Calculated properties

crystal	space group	case	functional	remark	result	experiment
hexagonal La2NiP2Se	P-6m2, No. 187	-	LDA	-	largest spin moment on one atom 0.957 μB	-
O3-sodium chromium oxide	-	-	PBE+U	not the ground state	largest spin moment on one atom 2.900 μB	-
rhombohedral Co3NiSb12	R-3, No. 148	-	PBE	-	largest spin moment on one atom 0.000 μB	-
tetragonal ZnFeO2	P4/mmm, No. 123	-	HSE06	-	largest spin moment on one atom 3.559 μB	-
MnPS3	-	sheet	PBEsol	not the ground state	largest spin moment on one atom 4.280 μB	-
Ge2VAsS5	P3m1	-	LDA	-	largest spin moment on one atom 1.868 μB	-
monoclinic Rb2Ag4Mn2O5	P21/c, No. 14	-	PBE+U	-	largest spin moment on one atom 4.520 μB	-
orthorhombic NiSn2O5	Cmcm, No. 63	-	r2SCAN	-	largest spin moment on one atom 1.690 μB	-
rhombohedral Rb4SrNi3F12	R-3m, No. 166	-	PBE+U	-	largest spin moment on one atom 1.830 μB	-
SnTaVS6	-	sheet	HSE06	-	largest spin moment on one atom 1.672 μB	-
AuCr2FeO4	C2/m	-	HSE06	-	largest spin moment on one atom 3.021 μB	-
WVSe2Te2	P-6m2	spins ferromagnetic	r2SCAN	-	largest spin moment on one atom 1.204 μB	-
Cs6CoZnCl10	I-42m	-0.8% uniaxial strain along [110]	revPBE	-	largest spin moment on one atom 2.431 μB	-
cubic LaFeAl2O6	Fm-3m, No. 225	-	r2SCAN	not the ground state	largest spin moment on one atom 3.892 μB	-
EuFe2PAs	I4mm	-	r²SCAN+rVV10	-	largest spin moment on one atom 6.436 μB	-
westerveldite (iron monoarsenide)	-	under biaxial strain of +2.4% in the (010) plane, other dimensions fixed	r2SCAN	-	largest spin moment on one atom 2.097 μB	unstrained FeAs (MnP type, Pnma): ordered moment 0.5 μB (for Fe, double-helical magnetic order)
orthorhombic TiCrO2Cl2	Pmm2, No. 25	-	HSEsol	-	largest spin moment on one atom 2.551 μB	-
tetragonal ZnV2O4	I41/a, No. 88	-	r2SCAN	-	largest spin moment on one atom 1.850 μB	ZnV2O4 (spinel): ordered moment 0.6 μB (for V, approximate, below Néel temperature)
cubic lanthanum orthochromite (LaCrO3)	Pm-3m, No. 221	-	PBEsol	not the ground state	largest spin moment on one atom 2.206 μB	LaCrO3 (Pnma): ordered moment 2.8 μB (for Cr, give or take 0.2)
CdCoF4	Cmmm	spins alternating (010) planes	PBEsol+U	-	largest spin moment on one atom 2.804 μB	-
trigonal Mn2CoO3	P-3m1, No. 164	-	PBE	-	largest spin moment on one atom 3.998 μB	-
CaTiAsBr	Pmm2	-	HSEsol	-	largest spin moment on one atom 1.557 μB	-
orthorhombic Ti3VO8	Immm, No. 71	under uniaxial strain of +0.5% in the [010] direction	PBE	-	largest spin moment on one atom 0.876 μB; energy relative to the unstrained cell 0.244 meV/atom; uniaxial stress, positive in tension 1.859 GPa	-
AgCoZr2F11	P-1	-	r2SCAN	-	largest spin moment on one atom 2.800 μB	-
Cs2TlFeF6	Fm-3m	-	r2SCAN	-	largest spin moment on one atom 4.270 μB	-
ZnNi4O7	C2/c	-	PBE+U	-	largest spin moment on one atom 2.010 μB	-
tetragonal manganese monoselenide (MnSe)	I-4m2, No. 119	-	PBEsol	-	largest spin moment on one atom 3.991 μB	-
triclinic Cs6MnGe2O8	P-1, No. 2	-	PBE+U	-	largest spin moment on one atom 4.560 μB	-
orthorhombic V2Al4O9	Pbam, No. 55	-	PBE+U	-	largest spin moment on one atom 1.910 μB	-
Cr2O3	R-3c	-	optB86b-vdW	not the ground state	largest spin moment on one atom 2.859 μB	ordered moment 2.48 μB (for Cr, spherical neutron polarimetry)
orthorhombic Eu2Pd2Al	Fdd2, No. 43	-	PBE+U	-	largest spin moment on one atom 6.750 μB	-
nickelous chloride (NiCl2)	-	ultrathin sheet, +1.2% equibiaxial in-plane strain	PBE+U	-	largest spin moment on one atom 1.705 μB; energy relative to the unstrained cell 1.968 meV/atom; mean in-plane stress, positive in tension 0.706 N/m	-